DFT results

Within r²SCAN, orthorhombic CPtSiSn (Pmm2, orthorhombic) is found to have a calculated E_g of 0.00 eV.
Al5As4Sb (I-4) was studied in HSE, where its calculated E_g equals 1.98 eV.
cubic CuNb3 (Pm-3n, cubic) was studied in HSE, where its calculated E_g equals 0.00 eV.
Within GW (G₀W₀@r2SCAN), trigonal ordered Sn0.2Si0.8C (P3m1, trigonal) is found to have a calculated E_g of 1.58 eV.
Within DSH, C30H12O4 (P-1) (at 4 GPa) is found to have a calculated E_g of 2.11 eV. In the lab, C30H12O4 (P-1) shows an optical gap of 2.2 eV (film, UV-vis absorption onset).
orthorhombic Bi2MgO6 (Cmmm, orthorhombic) was studied in HSE12, where its calculated E_g equals 0.68 eV. As measured, Bi2MgO6 (trirutile, P42/mnm) has a band gap of 1.66 eV (powder, UV-Vis diffuse reflectance).
Within HSE06@PBE, monoclinic Hf3N8Si3 (C2, monoclinic) (+1% biaxial strain parallel to (001)) is found to have a calculated E_g of 3.14 eV.
monoclinic AuO2Sr (C2/m, monoclinic) ([010] axis strained uniaxially by -0.5%) was studied in evGW@r2SCAN, where its calculated E_g equals 3.68 eV.